Computed values

| crystal | symmetry | theory | cell volume per atom [Å^3/atom] | expt. |
|---|---|---|---|---|
| Ta2O5 | Cmmm | DFT (PBE) | 14 | Ta2O5 (Pmmm): volume = 12.73 Å³/atom (diffraction) |
| rutile (O2Ti) | - | rigid-ion Morse (force field) | 10 | volume = 10.40 Å³/atom (diffraction) |